Computed values

Cs3Bi2Br9 (P-3m1), +3% uniaxial strain along [1-100] by GGA-PBEsol (remark: without LO-TO splitting) → highest optical phonon frequency at Γ 187 cm⁻¹ [expt.: unstrained Cs3Bi2Br9 (vacancy-ordered layered perovskite, P-3m1): highest zone-centre phonon = 190 cm⁻¹ (300 K, Raman spectroscopy)]
Mg3NH3 (Pm-3m) by GGA-PBEsol (remark: without LO-TO splitting) → highest optical phonon frequency at Γ 1035 cm⁻¹